Simulation summary

crystal; space group; case; theory; remark; result; expt.
SrCaSi2N4; Pc; -; DFT-HSE06; -; calculated least direct gap 5.00 eV; -
anti-litharge CuI; -; -; vdW-DF-cx; -; volume 25.5 Å³ per atom; CuI (F-43m): volume = 29.08 Å³/atom (diffraction)
calcium iron niobium oxide Ca2FeNbO6; P2_1/c; -; r2SCAN+U; -; net magnetic moment 0.00 μB per atom; -
KIrBi; P213; -; DFT-r2SCAN; -; net magnetic moment 0.00 μB per atom; -
YMnOs intermetallic; Imma; -; DFT-r2SCAN; -; "density 10.22 g/cm³; cohesive energy 5.44 eV/atom; states at Fermi level 0.65 per eV per atom"; -
TaOs2; I4/mmm; -; DFT-PBE; -; volume 15.7 Å³ per atom; -
sodium magnesium vanadium oxide Na3MgVO5; C2/m; -; DFT-r2SCAN; -; formation energy -2.32 eV per atom; -
sodium iron fluoride NaFe2F6; P2; -; r2SCAN+U; the magnetic order is undecided; net magnetic moment 0.11 μB per atom; -
KAu4 intermetallic; Cmcm; -; DFT-r2SCAN; -; net magnetic moment 0.00 μB per atom; -
Fe2GeSe4; Pma2; -; r2SCAN+rVV10; -; volume 22.8 Å³ per atom; -
Cu2ZnGeTe4; I-4; temperature: 300, doping: 20; r2SCAN with spin-orbit coupling; -; "conductivity mass with 10²⁰ electrons per cm³ at 300 K 0.33 mₑ; peak power factor with electrons at 300 K for 10 fs 3.9 μW/(cm K²); peak power factor with electrons at 300 K for 10 fs along the best axis 4.2 μW/(cm K²); conductivity mass with 10²⁰ holes per cm³ at 300 K 0.45 mₑ; peak power factor with holes at 300 K for 10 fs 4.5 μW/(cm K²); peak power factor with holes at 300 K for 10 fs along the best axis 4.7 μW/(cm K²)"; -
LiNi2F6; R3; -; r2SCAN+U; the magnetic order is undecided; "largest atomic moment 1.46 μB; magnetisation 0.36 T; size of the spin polarisation at Fermi level 100 %; lead of parallel spins over the best other order 3 meV per magnetic atom"; -
calcium iron oxide Ca4FeO5; R-3m; -; DFT-HSE06; -; band gap by HSE06 3.34 eV; -
MnSiO2(OH)2; P4_2cm; -; DFT-PBE; -; net magnetic moment 0.00 μB per atom; -
ZrNiCu2Be2; Cmmm; -; DFT-r2SCAN; -; "density 6.82 g/cm³; cohesive energy 4.52 eV/atom; states at Fermi level 0.61 per eV per atom"; -
BaTm2O4; P21/m; -; DFT-PBE; -; "density 7.19 g/cm³; energy above competing phases 28 meV/atom"; -